{"formula": "MoSSb2", "sg": "P2_1/m", "expt.": "MoSSb2 (C2/m): volume 23.48 Å³/atom (diffraction)", "xc": "DFT-r2SCAN", "volume [Å³ per atom]": 24.6}